FeB-type NiY
functional: DFT (PBEsol)
volume: 19 Å^3/atom
measured: volume 20.34 Å³/atom (diffraction)

niobium nitride (I4_1md), tantalum substitutional on niobium (Ta_Nb), 1 in every 18 substituted
functional: DFT (PBEsol)
calculated largest gap near EF: 0.270 eV
calculated occupied-unoccupied gap: 0.270 eV
measured: undoped NbN (phase not stated): band gap 0 eV (a metal, no gap)

(11-20)-oriented HgCd4Te5 surface (R3m), d_slab = 6.9 Å
functional: DFT (PBEsol)
mean nearest-neighbour (NN) spacing: 2.771 Å
film thickness t from the outermost nuclear positions: 5.023 Å
smallest interatomic separation: 2.757 Å

ZrHfN2 (C2/m)
functional: PET-OMAD-S (machine-learned potential)
lowest q = 0 optical phonon frequency ν_opt (minus sign if imaginary): 125.1 cm⁻¹

In3NPSb (P3m1)
functional: WC
average DOS within approximately ±0.2 eV of the Fermi level: 0.191 states/eV per atom

Hf3Sr2BaO9 (P4/mmm), phosphorus substitutional on oxygen (P_O) (site 2 of 4), 1 in every 18 substituted
functional: DFT (PBEsol)
substitution energy: 7.3 eV

IrTiO4 (Cmmm), nitrogen substitutional on oxygen (N_O) (next to 2 Ir and 1 Ti), x_N = 12.5%
functional: revTPSS
average DOS within approximately ±0.4 eV of the Fermi level: 0.269 states/eV per atom

BiSb3STe5 (Cm)
functional: PBE+D3(BJ)
volume: 30 Å^3/atom

HfZrPbSiO8 (I-4m2)
functional: DFT (PBE)
remark: doubtful: it includes the strain energy of another functional's geometry
ΔHf: -2.5 eV per atom

lithium telluride, (111) film, thickness ~11 Å, Cu replacing the outermost Li atoms
functional: HSE03
calculated band-gap energy: 1.8 eV

Sn3Ge7 (Cm), antimony substitutional on tin (Sb_Sn) (next to 2 Ge and 2 Sn), x_Sb = 16.7%
functional: AM05
average DOS within approximately ±0.4 eV of the Fermi level: 0.164 states/eV per atom

barium aluminum tantalate (P4/mmm), neutral barium vacancy (V_Ba), supercell size: 40 atoms
functional: HSE06 hybrid DFT
remark: doubtful
calculated largest gap near EF: 1.525 eV
total magnetic moment per cell: 2 μ_B

MoGeSi (I4mm), tungsten substitutional on molybdenum (W_Mo), x_W = 20%
functional: DFT (PBE)
a-axis lattice constant: 3.279 Å
c: 8.086 Å
mean dopant–neighbour distance over the 10 closest atoms: 2.682 Å
per-atom volume change ΔV/V0: 0.137 %

Pb2SiGeO8 (Pm)
functional: DFT-LDA
calculated density: 8.146 g/cc
mean nearest-neighbour (NN) spacing: 1.913 Å
a-axis lattice constant: 4.503 Å
lattice constant b: 3.059 Å
c: 9.518 Å
lattice angle β of the conventional cell: 90.47 deg

AuMo (R-3m)
functional: revPBE
remark: doubtful: it includes the strain energy of another functional's geometry
mixing enthalpy (reference states: Mo and Au, both in space group Im-3m): 601.1 meV atom⁻¹

(11-20)-oriented ferroelectric lithium niobate surface (R3c), d_slab = 10.4 Å
functional: PW91
E_vac − E_CBM: 3.6 eV
measured: LiNbO3 (R3c): electron affinity 1.5 eV